Computed values

formula & space group & theory & remark & result & measured \\
\hline
Hg2ZnF4 & C2/c & the Bethe-Salpeter equation (on r2SCAN's bands) & - & BSE binding energy of the lowest singlet exciton 0.680 eV; splitting between the lowest singlet and the first non-dark singlet 150 meV; E(S1) − E(T1) 457.7 meV & - \\
HgCl2 & R-3m & r2SCAN+D4 & - & volume 26 Å³/atom & HgCl2 (Pnma): volume = 27.37 Å³/atom (diffraction) \\
GaSeI & R3m & HSE06+D3 & - & ΔHf -0.6 eV per atom & - \\
Rh6MgB4 & P-6m2 & DFT (LDA) & - & 1/α at 30.4 nm (TDDFT) 13.8 nm; 1/α at 58.4 nm (TDDFT) 6.0 nm; TD-DFT reflectivity R at λ = 30.4 nm 1.64 %; TD-DFT reflectivity R at λ = 58.4 nm 20.2 % & - \\
RuCoMnGe & F-43m & DFT (r2SCAN) & the magnetic order is undecided & magnetization M 0.0 Bohr magnetons per atom & RuCoMnGe (alloy, Fm-3m): saturation moment per atom = 1.025 μB (5 K, VSM magnetisation isotherm up to 40 kOe) \\
GaBr3 & P63/mmc & r2SCAN+D4 & - & electron effective mass 1.13 m_0 & - \\
TlNa2BS3 & Cm & r2SCAN+rVV10 & - & ΔHf -0.8 eV per atom & - \\
Rb2GeI2Br2 & Fmm2 & DD-r2SCANH with spin-orbit coupling & - & calculated electronic band gap 2.1 eV & - \\
HgBa & Pm-3m & DFT (r2SCAN) & - & ΔHf -0.6 eV per atom & - \\
ZnLi2GeS4 & Pmn2_1 & DFT (r2SCAN) & - & mass density 2.92 g/cm3; formation energy ΔEcp relative to the most competing phases 9 meV/atom; cohesive energy Ec 3.57 eV per atom & ZnLi2GeS4 (α, orthorhombic): density = 2.922 g/cm³ (X-ray density) \\
AuRb & Cmcm & DFT (r2SCAN) & - & ΔHf -0.3 eV per atom & - \\
α-ThC2 & - & r2SCAN+rVV10, from the Fermi surface & - & directionally averaged Drude plasma energy 5.78 eV & - \\